## Ga2PSb (space group P3m1), silicon at the gallium position (SiGa) (next to 3 P and 1 Sb), 1 in every 18 substituted
r²SCAN results
DOS near EF (about ±0.4 eV): 0.151 states/eV per atom

## Ba2SnPbO6 (space group I4/m), (100) surface, 5.9 Å film
rVV10 results
electron affinity χ: 4.31 eV

## cubic SrTiO3 (space group Pm-3m), Bi substituting for Ti, 1 in 8
PBEsol results
remark: doubtful
M_tot per cell: 0.457 Bohr magnetons
maximum site-projected spin moment: 0.113 Bohr magnetons

## ZrHfO4 (space group Pmmn)
HSE06@PBE results
computed energy gap: 6.28 eV

## gallium dichloride (space group Pnna)
PBEsol results
volume per atom: 26.5 Å^3/atom
experiment: volume = 27.92 Å³/atom (diffraction)

## Y2Sc2AlPN4 (space group Imm2), neutral scandium vacancy (VSc) (6-fold site), 30 atoms/cell
PBEsol results
mean outward displacement of first-shell atoms from the defect site: -0.012 Å
maximum change in position of a host atom: 0.577 Å

## Ca3MgF8 (space group Immm)
PBE results
ρ: 2.727 g/cc
avg. NN distance rNN: 2.128 Å
unit-cell edge length a: 6.922 Å
unit-cell edge length b: 7.214 Å
c-axis length: 7.231 Å
mean nearest-neighbour (NN) distance of magnesium for a coordination number of 6: 2.071 Å

## Cd6S3TeSe2 (space group P31m)
PET-OMat-S (machine-learned potential) results
formation energy per atom: -0.59 eV/atom

## SnSi2 (space group I-4m2), (100) surface, 8.3 Å film, hydrogen-capped
HSE06@PBE results
electron affinity χ: 3.40 eV

## SnGe4SeTe4 (space group Cm), arsenic at the tellurium position (AsTe) (site 4 of 4), 1 in every 12 substituted
LDA results
remark: doubtful: it includes the strain energy of another functional's geometry
substitution energy: 0.33 eV

## wurtzite gallium arsenide
PBE+D3 results
remark: doubtful: the gap is so narrow that the bands may be crossed or inverted
computed lowest direct bandgap: 0.057 eV
experiment: GaAs (zincblende, F-43m): band gap = 1.5 eV

## rock-salt HfC (space group Fm-3m), neutral H interstitial, 32-atom cell, Hf-rich
r²SCAN results
formation energy E_f: 0.84 eV

## TaSn2S5Te, 2D form
PBEsol results
remark: doubtful
E_vac − EF: 5.42 eV

## SiC (space group C2)
PBE+D3 results
DOS near EF (about ±0.4 eV): 0.188 states/eV per atom

## cadmium indium selenide (space group P-42m), phosphorus at the selenium position (PSe), 1 in every 16 substituted
PBEsol results
computed energy gap between occupied and unoccupied states: 0.285 eV

## Co3NiSi2 (space group Pm)
r²SCAN results
DOS near EF (about ±0.4 eV): 0.526 states/eV per atom
spin polarization near the Fermi level: -26.99 %
maximum site-projected spin moment: 1.127 Bohr magnetons

## InGa2N3 (space group Cm), cadmium at the indium position (CdIn) (site 1 of 2), 1 in every 4 substituted
PW91 results
remark: doubtful: it includes the strain energy of another functional's geometry
substitution energy: 2.03 eV

## FeNiGe2 (space group Pmn21)
PET-OMat-S (machine-learned potential) results
formation energy per atom: -0.17 eV/atom

## Ga2Al2Bi3As (space group Fmm2)
PBE results
remark: doubtful
DOS near EF (about ±0.4 eV): 0.050 states/eV per atom

## CuAlGe2P4 (space group I-4), zinc at the aluminum position (ZnAl), 1 in every 4 substituted
PBEsol results
remark: doubtful: it includes the strain energy of another functional's geometry
substitution energy: 0.84 eV

## MoPt, (001)-oriented film, film thickness ca. 10 Å, Miller–Bravais indices {10-10} in the hexagonal parent, Ir substitution at the outermost Pt positions
LDA results
avg. NN distance rNN: 2.641 Å
distance between the outermost atomic planes: 7.735 Å

## LiAg3O2 (space group Ibam), zinc at the lithium position (ZnLi), 1 in every 4 substituted
PET-OMat-S (machine-learned potential) results
substitution energy: 1.54 eV

## YScInN3, (110) film, about 10 Å thick, with La for the outermost Y
HSE06 results
computed energy gap: 1.28 eV

## La2NiSi3 (space group P-6m2), neutral nickel vacancy (VNi), 24-site supercell, all Δμ = 0 relative to the elemental phases
PBE results
remark: doubtful: it includes the strain energy of another functional's geometry
formation energy E_f: 1.11 eV